Cu2FeO2(BO3) (P21/c); HSE06; largest sphere-integrated Fe moment magnitude: 4.05 Bohr magnetons; largest sphere-integrated Cu moment magnitude: 0.75 Bohr magnetons; largest sphere-integrated O moment magnitude: 0.12 Bohr magnetons
monoclinic Li2Fe(SO4)2; HSE06; largest sphere-integrated Fe moment magnitude: 3.52 Bohr magnetons [expt.: ordered moment = 3.23 μB (for Fe, 1.85 K, neutron powder diffraction)]
MgCoO3 (P-1); HSE06; largest sphere-integrated Co moment magnitude: 0.94 Bohr magnetons
Sr2NbWO6 (#225); HSE06; largest sphere-integrated W moment magnitude: 1.10 Bohr magnetons
Fe(OH)Br (#12); HSE06; largest sphere-integrated Fe moment magnitude: 3.44 Bohr magnetons
BaSr2CuF8 (#2); HSE06; largest sphere-integrated Cu moment magnitude: 0.81 Bohr magnetons
AgHf(BO3)2 (C2/c); HSE06; largest sphere-integrated Ag moment magnitude: 0.49 Bohr magnetons
Rb4HgF7 (#12); HSE06; largest sphere-integrated Hg moment magnitude: 0.34 Bohr magnetons; largest sphere-integrated F moment magnitude: 0.17 Bohr magnetons